Calculated properties

HSE06@PBE gives ordered CdS0.5Se0.5 (space group P3m1) (-4.5% biaxial strain in (0001), no Poisson relaxation) a theoretical smallest direct gap of 1.701 eV.

PBEsol predicts that ordered W0.75Mo0.25O3 (space group P4) (+1% uniaxial deformation along [001]) has a volume of 14 Å³/atom.

GW (G0W0 from PBE) gives ScTaO4 (space group P-4m2) a theoretical smallest direct gap of 4.283 eV.

LDA gives CuZrN2 (space group R-3m) a theoretical band gap of 0.0 eV.

PBE gives KLaTi2O6 (space group Pmm2) (remark: doubtful) a hole mass (harmonic mean over directions) of 1.166 m_e.

LDA gives Ba2NI (space group R-3m) (remark: doubtful: it includes the strain energy of another functional's geometry) an energy of formation of -1.4 eV/atom.

PET-MAD-S 1.6 (machine-learned potential) predicts that Ta2NbWSe8 (space group P-1) has a shear modulus (Hill average) of 58.38 GPa and a Young's modulus (Hill average) of 137.4 GPa.

GFN1-xTB (tight binding) gives ordered Si0.125Ge0.875 (space group P-43m) ((110) biaxial strain, ε = +2%) a volume of 25 Å³/atom.

PBEsol gives ordered Ga0.6Al0.4Sb (space group R3m) a hole mass (harmonic mean over directions) of 0.065 m_e.

HSE06 predicts that AlBN2 (space group P-6m2) has a theoretical smallest direct gap of 3.741 eV.

SevenNet-l3i5 (machine-learned potential) predicts that Ag2In (space group P6_3/mmc) has a volume of 20 Å³/atom.

PET-OMat-S+D3(BJ) (machine-learned potential) gives TiSn3S7Se (space group P3m1) (-0.8% uniaxial deformation along [1-100]) a volume of 22 Å³/atom.

PBE predicts that GeBiSbSe4 (space group I-4m2) has an energy of formation of -0.2 eV/atom.

Measurements on GeS0.25Se0.75 (alloy, Pnma) find a band gap of 1.27 eV (nanostructure, diffuse reflectance). GW (G0W0 from PBE) gives Ge4SSe3 (space group Pm) (at 6 GPa) a theoretical band gap of 0.3 eV.

GFN1-xTB (tight binding) predicts that SnBi2Se4 (space group Cmme) has a volume of 25 Å³/atom.

GLLB-SC predicts that Cs2TeSe2 (space group Cmc2_1) (+1.6% axial strain along [010] at fixed cross-section) (remark: doubtful) has a hole mass (harmonic mean over directions) of 2.325 m_e.

PBEsol gives an atomically thin sheet of PbO (uniaxial Δa/a0 = +2% at fixed transverse dimensions, with a the shortest lattice vector) an energy relative to the unstrained cell of 1.929 meV/atom and a uniaxial stress, positive in tension of 1.133 N/m.

HSE06 predicts that CdHgZnSe3 (space group Imm2) (keeping the CdHgZnS3 lattice) has a theoretical band gap of 1.5 eV.

WC predicts that MnNbP2 (space group P-3m1) (keeping the MnVP2 lattice) has a net moment of 0.3 μB/atom.

In experiments on NbP (non-centrosymmetric body-centred tetragonal (NbAs type), I41md), the highest zone-centre phonon is 389.2 cm⁻¹ (single crystal, 300 K, polarized micro-Raman). PBEsol gives NbP (space group P-6m2) (remark: without LO-TO splitting) a top optical phonon of 370 cm-1.

PBEsol predicts that Zr3MoN2 (space group Imm2) has a theoretical band gap of 0.0 eV.

HSE06 predicts that ordered Sc0.5In0.25Al0.25N (space group P2/m) has a theoretical smallest direct gap of 2.715 eV.

PBEsol gives Pt5S4 (space group P2_1/c) an energy of formation of -0.4 eV/atom.

WC predicts that Bi2InN3 (space group Immm) has a density of states within about 0.2 eV of the Fermi level of 0.098 states/eV per atom.